Simulation summary

- trigonal LiZrSe2 [P-3m1, no. 164]: DFT-r2SCAN (remark: the lattice has imaginary phonons at 295 K in one or more functionals) unit-cell parameter a 3.744 Å, lattice parameter c 6.667 Å
- GaN (wurtzite), Yb content 25% of cation sites, fully relaxed Ga36Yb12N48 supercell, one special quasi-random structure: DFT-PBEsol (remark: not checked against measurements) a lattice parameter 3.324 Å, lattice constant c 5.252 Å
- AlN with 50% cation-site Sc doping in the layered-hexagonal (h-BN-type) phase, layers held planar, fully relaxed Al24Sc24N48 supercell, one special quasi-random structure: DFT (LDA) a lattice parameter 3.472 Å, lattice constant c 4.285 Å
- TiO2/GeO2 superlattice (rutile phase, (101) stacking), P21/c phase, 2/1 stacking of cation planes, no applied stress, in the undistorted rutile frame: DFT-PBEsol (remark: not checked against measurements) unit cell parameter a 4.535 Å, unit cell parameter b 4.526 Å, lattice parameter c 2.942 Å, V/Z 30.19 Å³, max(abs(α − 90°), abs(β − 90°), abs(γ − 90°)) 0.1 deg
- ZB Al0.75Sc0.25N containing 2.08% gadolinium (cation basis), fully relaxed Al35Sc12GdN48 supercell, one special quasi-random structure: DFT (LDA) (remark: not checked against measurements) a lattice parameter 4.476 Å
- tetragonal YNi2P2 [I4/mmm, no. 139]: DFT-r2SCAN unit-cell parameter a 3.863 Å, lattice parameter c 9.333 Å; vs observed: a = 3.859, c = 9.332 Å (powder)
- GaN with 16.7% cation-site La doping in the layered-hexagonal (h-BN-type) phase, layers held planar, in-plane cell vectors of the wurtzite phase's (0001) plane scaled by -2% biaxial strain, one special quasi-random Ga40La8N48 cell: DFT (LDA) (remark: not checked against measurements) a lattice parameter 3.219 Å, lattice constant c 5.805 Å
- vacancy-compensated Gd-doped Pca2₁ Hf0.5Zr0.5O2, Gd on 12.5% of cation sites and vacancies on 3.12% of O sites, (111) film, εxx = εyy = +2%, single SQS cell (Hf14Zr14Gd4O62): DFT-PBEsol (remark: not checked against measurements; the polar phase is strongly distorted) a lattice parameter 5.279 Å, b-axis lattice parameter 5.126 Å, lattice constant c 5.153 Å
- layered hexagonal AlN co-doped with 16.7 cat% Ca and 16.7 cat% Ti, held flat, fully relaxed Al32Ca8Ti8N48 supercell, one special quasi-random structure: DFT-r2SCAN (remark: not checked against measurements) a lattice parameter 3.434 Å, lattice constant c 4.322 Å
- rutile TiO2 with 1 Sn for Ti in 8 formula units, (101) film clamped to the lattice of MoO2, space group P1, the ideal rutile cell's axes: DFT-PBEsol (remark: not checked against measurements; for one orientation of the dopants) unit cell parameter a 4.643 Å, unit cell parameter b 4.846 Å, lattice parameter c 2.948 Å, V/Z 33.15 Å³, max(abs(α − 90°), abs(β − 90°), abs(γ − 90°)) 1.9 deg
- hexagonal Zr5CSb3 [P63/mcm, no. 193]: DFT-r2SCAN unit-cell parameter a 8.406 Å, lattice parameter c 5.872 Å
- GaN with 8.33% cation-site La doping in the layered-hexagonal (h-BN-type) phase, layers held planar, in-plane cell vectors of the wurtzite phase's (0001) plane scaled by -1% biaxial strain, one special quasi-random Ga44La4N48 cell: DFT-PBEsol (remark: not checked against measurements) a lattice parameter 3.220 Å, lattice constant c 5.595 Å